Computed values

tetragonal zirconium silicate (I4$_{1}$/amd), temperature: 300 by r²SCAN -> max. principal κ$_{L}$ (300 K, BTE, r2SCAN) 24.18 W/m-K, isotopically pure average lattice thermal conductivity at 300 K (r2SCAN, BTE) 21.96 W/m-K, fractional four-phonon contribution to the inverse lifetime of heat-carrying phonons at 300 K from Boltzmann transport theory at the r2SCAN level 3.6 %, cutoff MFP giving half of the total lattice thermal conductivity at 300 K by the BTE with the r2SCAN meta-GGA 54.3 nm, lattice contribution to the thermal conductivity along a at 300 K (Boltzmann transport, r2SCAN functional) 20.22 W/m-K, lattice thermal conductivity along the b axis at 300 K (BTE, r2SCAN) 20.22 W/m-K [measured: thermal conductivity 0.0401 W/(cm K) (zircon, single crystal, in the basal plane, 318.7 K, natural crystal with some impurity)]
BaMgSn2Te2O12 (P312), temperature: 300 by r²SCAN -> max. principal κ$_{L}$ (300 K, BTE, r2SCAN) 6.34 W/m-K, isotopically pure average lattice thermal conductivity at 300 K (r2SCAN, BTE) 5.16 W/m-K, fractional four-phonon contribution to the inverse lifetime of heat-carrying phonons at 300 K from Boltzmann transport theory at the r2SCAN level 5.0 %, cutoff MFP giving half of the total lattice thermal conductivity at 300 K by the BTE with the r2SCAN meta-GGA 22.0 nm, lattice contribution to the thermal conductivity along a at 300 K (Boltzmann transport, r2SCAN functional) 6.34 W/m-K, lattice thermal conductivity along the b axis at 300 K (BTE, r2SCAN) 6.34 W/m-K
rhombohedral Pb$_{3}$Ge$_{10}$Te$_{10}$S$_{3}$ (R3), temperature: 300 by r²SCAN+rVV10 -> max. principal κ$_{L}$ (300 K, BTE, r2SCAN) 0.98 W/m-K, isotopically pure average lattice thermal conductivity at 300 K (r2SCAN, BTE) 0.85 W/m-K, fractional four-phonon contribution to the inverse lifetime of heat-carrying phonons at 300 K from Boltzmann transport theory at the r2SCAN level 7.6 %, cutoff MFP giving half of the total lattice thermal conductivity at 300 K by the BTE with the r2SCAN meta-GGA 26.5 nm, lattice contribution to the thermal conductivity along a at 300 K (Boltzmann transport, r2SCAN functional) 0.98 W/m-K, lattice thermal conductivity along the b axis at 300 K (BTE, r2SCAN) 0.98 W/m-K
rhombohedral NaCaI$_{3}$ (R-3) by r²SCAN -> max. principal κ$_{L}$ (300 K, BTE, r2SCAN) 0.58 W/m-K
orthorhombic zinc germanium nitride (Pmc2$_{1}$), temperature: 300 by r²SCAN -> max. principal κ$_{L}$ (300 K, BTE, r2SCAN) 84.39 W/m-K, isotopically pure average lattice thermal conductivity at 300 K (r2SCAN, BTE) 80.65 W/m-K, fractional four-phonon contribution to the inverse lifetime of heat-carrying phonons at 300 K from Boltzmann transport theory at the r2SCAN level 3.8 %, cutoff MFP giving half of the total lattice thermal conductivity at 300 K by the BTE with the r2SCAN meta-GGA 414.6 nm, lattice contribution to the thermal conductivity along a at 300 K (Boltzmann transport, r2SCAN functional) 84.39 W/m-K, lattice thermal conductivity along the b axis at 300 K (BTE, r2SCAN) 59.91 W/m-K
tetragonal CdIn$_{2}$GeN$_{4}$ (I-42m), temperature: 300, grain: 20 by r²SCAN+rVV10 -> max. principal κ$_{L}$ (300 K, BTE, r2SCAN) 39.18 W/m-K, isotopically pure average lattice thermal conductivity at 300 K (r2SCAN, BTE) 39.78 W/m-K, fractional four-phonon contribution to the inverse lifetime of heat-carrying phonons at 300 K from Boltzmann transport theory at the r2SCAN level 6.0 %, cutoff MFP giving half of the total lattice thermal conductivity at 300 K by the BTE with the r2SCAN meta-GGA 243.1 nm, lattice contribution to the thermal conductivity along a at 300 K (Boltzmann transport, r2SCAN functional) 39.18 W/m-K, lattice thermal conductivity along the b axis at 300 K (BTE, r2SCAN) 39.18 W/m-K
orthorhombic CuAl$_{4}$As$_{3}$TeSe (Imm2), temperature: 300 by r²SCAN -> max. principal κ$_{L}$ (300 K, BTE, r2SCAN) 14.73 W/m-K, isotopically pure average lattice thermal conductivity at 300 K (r2SCAN, BTE) 11.88 W/m-K, fractional four-phonon contribution to the inverse lifetime of heat-carrying phonons at 300 K from Boltzmann transport theory at the r2SCAN level 15.5 %, cutoff MFP giving half of the total lattice thermal conductivity at 300 K by the BTE with the r2SCAN meta-GGA 72.1 nm, lattice contribution to the thermal conductivity along a at 300 K (Boltzmann transport, r2SCAN functional) 14.42 W/m-K, lattice thermal conductivity along the b axis at 300 K (BTE, r2SCAN) 14.73 W/m-K
tetragonal CuZn$_{2}$AlTe$_{4}$ (I-4), temperature: 300 by r²SCAN -> max. principal κ$_{L}$ (300 K, BTE, r2SCAN) 11.87 W/m-K, isotopically pure average lattice thermal conductivity at 300 K (r2SCAN, BTE) 11.87 W/m-K, fractional four-phonon contribution to the inverse lifetime of heat-carrying phonons at 300 K from Boltzmann transport theory at the r2SCAN level 15.1 %, cutoff MFP giving half of the total lattice thermal conductivity at 300 K by the BTE with the r2SCAN meta-GGA 224.0 nm, lattice contribution to the thermal conductivity along a at 300 K (Boltzmann transport, r2SCAN functional) 11.87 W/m-K, lattice thermal conductivity along the b axis at 300 K (BTE, r2SCAN) 11.87 W/m-K
tetragonal ordered Mg$_{0.5}$Zn$_{0.5}$S (P-4m2), temperature: 300, grain: 20 by r²SCAN+rVV10 -> max. principal κ$_{L}$ (300 K, BTE, r2SCAN) 19.21 W/m-K, isotopically pure average lattice thermal conductivity at 300 K (r2SCAN, BTE) 18.87 W/m-K, fractional four-phonon contribution to the inverse lifetime of heat-carrying phonons at 300 K from Boltzmann transport theory at the r2SCAN level 10.0 %, cutoff MFP giving half of the total lattice thermal conductivity at 300 K by the BTE with the r2SCAN meta-GGA 107.1 nm, lattice contribution to the thermal conductivity along a at 300 K (Boltzmann transport, r2SCAN functional) 19.21 W/m-K, lattice thermal conductivity along the b axis at 300 K (BTE, r2SCAN) 19.21 W/m-K
BeWN2 (R3m), temperature: 300 by r²SCAN -> max. principal κ$_{L}$ (300 K, BTE, r2SCAN) 55.34 W/m-K, isotopically pure average lattice thermal conductivity at 300 K (r2SCAN, BTE) 51.58 W/m-K, fractional four-phonon contribution to the inverse lifetime of heat-carrying phonons at 300 K from Boltzmann transport theory at the r2SCAN level 3.0 %, cutoff MFP giving half of the total lattice thermal conductivity at 300 K by the BTE with the r2SCAN meta-GGA 100.6 nm, lattice contribution to the thermal conductivity along a at 300 K (Boltzmann transport, r2SCAN functional) 55.34 W/m-K, lattice thermal conductivity along the b axis at 300 K (BTE, r2SCAN) 55.34 W/m-K
chalcopyrite BeSnAs2 (I-42d) by r²SCAN -> max. principal κ$_{L}$ (300 K, BTE, r2SCAN) 26.68 W/m-K
WMoS4 (Pmmn), temperature: 300 by r²SCAN+rVV10 -> max. principal κ$_{L}$ (300 K, BTE, r2SCAN) 95.72 W/m-K, isotopically pure average lattice thermal conductivity at 300 K (r2SCAN, BTE) 63.52 W/m-K, fractional four-phonon contribution to the inverse lifetime of heat-carrying phonons at 300 K from Boltzmann transport theory at the r2SCAN level 2.4 %, cutoff MFP giving half of the total lattice thermal conductivity at 300 K by the BTE with the r2SCAN meta-GGA 172.0 nm, lattice contribution to the thermal conductivity along a at 300 K (Boltzmann transport, r2SCAN functional) 95.72 W/m-K, lattice thermal conductivity along the b axis at 300 K (BTE, r2SCAN) 2.25 W/m-K
X2 phase yttrium orthosilicate by r²SCAN -> max. principal κ$_{L}$ (300 K, BTE, r2SCAN) 3.95 W/m-K
tetragonal aluminum tantalate (I4$_{1}$md), temperature: 300 by r²SCAN -> max. principal κ$_{L}$ (300 K, BTE, r2SCAN) 11.02 W/m-K, isotopically pure average lattice thermal conductivity at 300 K (r2SCAN, BTE) 10.88 W/m-K, fractional four-phonon contribution to the inverse lifetime of heat-carrying phonons at 300 K from Boltzmann transport theory at the r2SCAN level 4.9 %, cutoff MFP giving half of the total lattice thermal conductivity at 300 K by the BTE with the r2SCAN meta-GGA 38.0 nm, lattice contribution to the thermal conductivity along a at 300 K (Boltzmann transport, r2SCAN functional) 11.02 W/m-K, lattice thermal conductivity along the b axis at 300 K (BTE, r2SCAN) 11.02 W/m-K [measured: AlTaO4 (C2/m): thermal conductivity 3.9 W/(m K) (polycrystal, 94.5% dense, 298 K, laser flash with DSC heat capacity)]
tetragonal ordered MgSe$_{0.5}$S$_{0.5}$ (P-4m2), temperature: 300 by r²SCAN -> max. principal κ$_{L}$ (300 K, BTE, r2SCAN) 22.41 W/m-K, isotopically pure average lattice thermal conductivity at 300 K (r2SCAN, BTE) 22.35 W/m-K, fractional four-phonon contribution to the inverse lifetime of heat-carrying phonons at 300 K from Boltzmann transport theory at the r2SCAN level 10.6 %, cutoff MFP giving half of the total lattice thermal conductivity at 300 K by the BTE with the r2SCAN meta-GGA 105.0 nm, lattice contribution to the thermal conductivity along a at 300 K (Boltzmann transport, r2SCAN functional) 22.41 W/m-K, lattice thermal conductivity along the b axis at 300 K (BTE, r2SCAN) 22.41 W/m-K
tetragonal RbBaSnNbO$_{6}$ (P4/nmm) by r²SCAN -> max. principal κ$_{L}$ (300 K, BTE, r2SCAN) 10.67 W/m-K
monoclinic Er$_{2}$HfS$_{5}$ (C2/m), temperature: 300 by r²SCAN+rVV10 -> max. principal κ$_{L}$ (300 K, BTE, r2SCAN) 8.49 W/m-K, isotopically pure average lattice thermal conductivity at 300 K (r2SCAN, BTE) 5.68 W/m-K, fractional four-phonon contribution to the inverse lifetime of heat-carrying phonons at 300 K from Boltzmann transport theory at the r2SCAN level 8.0 %, cutoff MFP giving half of the total lattice thermal conductivity at 300 K by the BTE with the r2SCAN meta-GGA 72.4 nm, lattice contribution to the thermal conductivity along a at 300 K (Boltzmann transport, r2SCAN functional) 2.48 W/m-K, lattice thermal conductivity along the b axis at 300 K (BTE, r2SCAN) 8.49 W/m-K
tetragonal zinc silicate (I-42d), temperature: 300 by r²SCAN -> max. principal κ$_{L}$ (300 K, BTE, r2SCAN) 11.06 W/m-K, isotopically pure average lattice thermal conductivity at 300 K (r2SCAN, BTE) 10.78 W/m-K, fractional four-phonon contribution to the inverse lifetime of heat-carrying phonons at 300 K from Boltzmann transport theory at the r2SCAN level 6.2 %, cutoff MFP giving half of the total lattice thermal conductivity at 300 K by the BTE with the r2SCAN meta-GGA 79.8 nm, lattice contribution to the thermal conductivity along a at 300 K (Boltzmann transport, r2SCAN functional) 10.25 W/m-K, lattice thermal conductivity along the b axis at 300 K (BTE, r2SCAN) 10.25 W/m-K
HgCd3GeTe6 (P21) by r²SCAN -> max. principal κ$_{L}$ (300 K, BTE, r2SCAN) 1.08 W/m-K
CuAu-I Ga$_{0.5}$Al$_{0.5}$As, temperature: 300 by r²SCAN -> max. principal κ$_{L}$ (300 K, BTE, r2SCAN) 45.70 W/m-K, isotopically pure average lattice thermal conductivity at 300 K (r2SCAN, BTE) 44.28 W/m-K, fractional four-phonon contribution to the inverse lifetime of heat-carrying phonons at 300 K from Boltzmann transport theory at the r2SCAN level 10.3 %, cutoff MFP giving half of the total lattice thermal conductivity at 300 K by the BTE with the r2SCAN meta-GGA 245.3 nm, lattice contribution to the thermal conductivity along a at 300 K (Boltzmann transport, r2SCAN functional) 45.70 W/m-K, lattice thermal conductivity along the b axis at 300 K (BTE, r2SCAN) 45.70 W/m-K [measured: Ga0.5Al0.5As (alloy, F-43m): thermal conductivity 11 W/(m K) (alloy)]
CuNb3O8 (P1), temperature: 300 by r²SCAN -> max. principal κ$_{L}$ (300 K, BTE, r2SCAN) 6.05 W/m-K, isotopically pure average lattice thermal conductivity at 300 K (r2SCAN, BTE) 4.34 W/m-K, fractional four-phonon contribution to the inverse lifetime of heat-carrying phonons at 300 K from Boltzmann transport theory at the r2SCAN level 11.7 %, cutoff MFP giving half of the total lattice thermal conductivity at 300 K by the BTE with the r2SCAN meta-GGA 6.2 nm, lattice contribution to the thermal conductivity along a at 300 K (Boltzmann transport, r2SCAN functional) 5.82 W/m-K, lattice thermal conductivity along the b axis at 300 K (BTE, r2SCAN) 5.60 W/m-K
monoclinic Cu$_{2}$CdSnSe$_{2}$S$_{2}$ (C2) by r²SCAN -> max. principal κ$_{L}$ (300 K, BTE, r2SCAN) 4.54 W/m-K
trigonal AlGe$_{2}$Si$_{2}$As (P3m1), temperature: 300 by r²SCAN -> max. principal κ$_{L}$ (300 K, BTE, r2SCAN) 89.41 W/m-K, isotopically pure average lattice thermal conductivity at 300 K (r2SCAN, BTE) 99.16 W/m-K, fractional four-phonon contribution to the inverse lifetime of heat-carrying phonons at 300 K from Boltzmann transport theory at the r2SCAN level 12.7 %, cutoff MFP giving half of the total lattice thermal conductivity at 300 K by the BTE with the r2SCAN meta-GGA 603.9 nm, lattice contribution to the thermal conductivity along a at 300 K (Boltzmann transport, r2SCAN functional) 89.41 W/m-K, lattice thermal conductivity along the b axis at 300 K (BTE, r2SCAN) 89.41 W/m-K
tetragonal digallium pentatelluride (I4/m) by r²SCAN+rVV10 -> max. principal κ$_{L}$ (300 K, BTE, r2SCAN) 4.28 W/m-K